First-principles data

cubic BeCd3S4 (P-43m)
functional: DFT-r2SCAN
lattice constant a: 5.615 Å
density: 4.450 g/cm³
mean distance to the nearest neighbour: 2.298 Å
shortest distance from Cd to its first shell of neighbours: 2.537 Å
longest distance from Cd to its first shell of neighbours: 2.537 Å

orthorhombic MgSe4TeZn4 (Imm2)
functional: mBEEF
volume: 24.9 Å³ per atom

rhombohedral CaSeTeY (R3m)
functional: DFT-r2SCAN
resistivity times mean free path, ρλ (in the basal plane): 18.01 10⁻¹⁶ Ω m²
resistivity times mean free path, ρλ (along c): 31.52 10⁻¹⁶ Ω m²

B20 nickel monosilicide (P213), -1.2% uniaxial strain along [111]
functional: DFT (LDA)
volume: 10.8 Å³ per atom
experiment: unstrained NiSi (Pnma): volume = 12.15 Å³/atom (diffraction)

Pb2Si3Ge5 (R3m)
functional: DFT-HSE06
density of states within about 0.2 eV of the Fermi level: 0.074 states/eV per atom

wurtzite zinc selenide
functional: PET-OMAD-S (machine-learned potential)
volume: 22.4 Å³ per atom
experiment: volume = 22.39 Å³/atom (diffraction)

BeO (F-43m)
functional: WC
theoretical band gap: 6.69 eV
experiment: BeO (adamantine): band gap = 10.5 eV (300 K)

trigonal ClH2I3La2 (P3m1), on the lattice of Y2H2ClI3
functional: HSE06+D3
theoretical band gap: 3.65 eV

cubic AlIrMgTi (F-43m)
functional: r2SCAN0
theoretical smallest direct gap: 2.702 eV

MgSc2SnO6 (R3)
functional: MACE-MPA-0 (machine-learned potential)
energy of formation: -2.93 eV per atom

Al2SSe2 (Imm2)
functional: DFT-PBEsol
volume: 23.6 Å³ per atom

rhombohedral Al3GaInP5 (R3m)
functional: DFT-r2SCAN
mean electron mass: 0.36 electron masses

ScHfCo4 (F-43m)
functional: DFT-PBEsol
bulk modulus: 201 GPa

tetragonal NiPd5 (P4/mmm)
functional: PET-OMat-S (machine-learned potential)
shear modulus (Hill average): 49.52 GPa
Young's modulus (Hill average): 134.9 GPa
elastic constant C11: 241.6 GPa
elastic constant C12: 103.4 GPa
elastic constant C13: 148.3 GPa
elastic constant C33: 189.2 GPa

LaS2 (Immm)
functional: DFT-HSE06
theoretical band gap: 2.50 eV

rhombohedral KSbTe2 (R3m)
functional: PBEsol+D3(BJ)
theoretical smallest direct gap: 1.175 eV

trigonal MgS2Zn (P3m1), -1.2% biaxial strain in the (0001) plane
functional: DFT-PBEsol
energy relative to the unstrained cell: 2.602 meV/atom
mean in-plane stress, positive in tension: -1.459 GPa

rhombohedral Co3GaMg2 (R-3m)
functional: DFT-r2SCAN
energy of formation: -0.16 eV per atom

monoclinic vanadium tetraphosphide (VP4) (C2/c)
functional: DFT-PBEsol
energy of formation: -0.44 eV per atom

rhombohedral CdSe2Te3Zn4 (R3m)
functional: DFT-HSE06
mean electron mass: 0.13 electron masses

rhombohedral CGe4 (R3m), +1% biaxial strain in the (0001) plane
functional: DFT-r2SCAN
density of states within about 0.2 eV of the Fermi level: 0.090 states/eV per atom
energy relative to the unstrained cell: 2.258 meV/atom
mean in-plane stress, positive in tension: 1.938 GPa

monoclinic CGe4Si3 (Pm), -3.6% biaxial strain in the (100) plane, other dimensions held
functional: DFT-r2SCAN
remark: without LO-TO splitting
top optical phonon: 624 cm⁻¹

tetragonal CoSc2 (I4/mcm)
functional: DFT-HSE06
lowest optical phonon at the zone centre (negative if imaginary): 124.1 cm⁻¹

triclinic AgCuGa2Se2Te2 (P1)
functional: PET-OMat-S (machine-learned potential)
remark: without LO-TO splitting
top optical phonon: 217 cm⁻¹